Computed values

[HSE06@PBE] ZrSiC₂ (Cm): calculated minimum direct band gap = 0.937 eV
[GLLB-SC] Ba₂SnTiO₆ (Fm-3m): calculated minimum direct band gap = 4.834 eV
[PBE0@PBE] HfZrSi₂O₈ (I-4m2): calculated minimum direct band gap = 7.960 eV
[HSE06@PBE] YInAl2N4 (Cm): calculated minimum direct band gap = 2.854 eV
[PBEsol] cubic perovskite strontium titanium oxide, (111) in-plane biaxial strain of -3%: calculated minimum direct band gap = 2.006 eV [measured: unstrained SrTiO3 (perovskite, Pm-3m): smallest direct gap = 3.75 eV (ellipsometry)]
[HSEsol] Sc₂InGaO₆ (R3), sheared by +4.5% between the [0001] and [11-20] axes: calculated minimum direct band gap = 5.481 eV
[HSE06@PBE] clinopyroxene calcium magnesium disilicate, (001) in-plane biaxial strain of +2%: calculated minimum direct band gap = 7.024 eV
[r2SCAN] Dion–Jacobson rubidium lanthanum tantalate, (110) in-plane biaxial strain of +3%: calculated minimum direct band gap = 2.957 eV
[PBE0@PBE] In₂Ga₂Se₃Te (P3m1), biaxially strained by -2.4% in the (0001) plane, cell otherwise fixed: calculated minimum direct band gap = 2.020 eV
[LDA] PbSc₂ZrO₆ (R32): calculated minimum direct band gap = 2.336 eV
[r2SCAN] CdSn₂O₃ (C2/m): calculated minimum direct band gap = 1.990 eV
[GW (G0W0@PBE)] Mo4S7Se (Pm), -4.5% biaxial strain in the (001) plane: calculated minimum direct band gap = 1.327 eV